Simulation summary

Task: estimate the r2SCAN+D3(BJ) result for orthorhombic CuBi [No. 51].
Answer: unit-cell edge length a 5.113 Å, length of lattice vector b 4.207 Å, c-axis lattice parameter 7.964 Å, mass density 10.57 g cm⁻³, mean nearest-neighbour distance 2.642 Å and shortest Cu nearest-neighbour distance 2.541 Å
Experimentally, it has a = 5.189, b = 4.231, c = 7.867 Å (orthorhombic, Co2InTb type, 100 K, Pmma setting, synchrotron powder XRD, on the paper's own axes).

Task: estimate the r2SCAN result for hexagonal SnZn<sub>2</sub>F<sub>6</sub> [No. 189].
Answer: unit-cell edge length a 5.127 Å, c-axis lattice parameter 5.500 Å, mass density 4.820 g cm⁻³ and mean nearest-neighbour distance 2.087 Å

Q: What does r2SCAN give for SiSn [F-43m] (+0.75% biaxial strain in the (111) plane)?
A: The unit-cell edge length a is 6.039 Å, the mass density is 4.428 g cm⁻³, the mean nearest-neighbour distance is 2.606 Å, the shortest Si nearest-neighbour distance is 2.606 Å, the longest center-to-vertex distance in the Si coordination polyhedron is 2.618 Å and the ε<sub>zz</sub> (z normal to the (111) plane) is -0.317 %.

Task: estimate the HSE06 result for In2S3 [Cc].
Answer: unit-cell edge length a 12.22 Å, length of lattice vector b 7.005 Å, c-axis lattice parameter 7.431 Å, mass density 4.042 g cm⁻³, mean nearest-neighbour distance 2.455 Å and β angle of the conventional unit cell 122.7 deg
When In2S3 (β, I41/amd) is measured, the density is 4.63 g/cm³ (300 K).

Q: What does r2SCAN give for monoclinic Hf<sub>2</sub>MoWO<sub>10</sub> [No. 6] (under biaxial strain of -0.5% in the (001) plane)?
A: The unit-cell edge length a is 6.400 Å, the length of lattice vector b is 3.744 Å, the c-axis lattice parameter is 7.452 Å, the mass density is 7.409 g cm⁻³, the mean nearest-neighbour distance is 1.879 Å and the shortest O nearest-neighbour distance is 1.707 Å.

Task: estimate the HSE06 result for Cs₃KRb₂O₆ [Imm2] (+1.2% biaxial strain in the (001) plane).
Answer: unit-cell edge length a 6.377 Å, length of lattice vector b 12.88 Å, c-axis lattice parameter 7.266 Å, mass density 3.924 g cm⁻³, mean nearest-neighbour distance 2.176 Å and shortest Rb nearest-neighbour distance 2.825 Å

Task: estimate the r2SCAN result for orthorhombic Ag<sub>2</sub>Al [No. 71].
Answer: unit-cell edge length a 2.932 Å, length of lattice vector b 3.823 Å, c-axis lattice parameter 8.763 Å, mass density 8.205 g cm⁻³ and mean nearest-neighbour distance 2.791 Å
In the lab, Ag2Al (Mg type (hP2), P63/mmc) shows a density of 8.12 g/cm³.

Q: What does r2SCAN give for monoclinic HfSi<sub>3</sub>O<sub>8</sub> [No. 12]?
A: The unit-cell edge length a is 8.555 Å, the length of lattice vector b is 5.719 Å, the c-axis lattice parameter is 4.346 Å, the mass density is 6.108 g cm⁻³, the mean nearest-neighbour distance is 1.805 Å and the β angle of the conventional unit cell is 92.37 deg.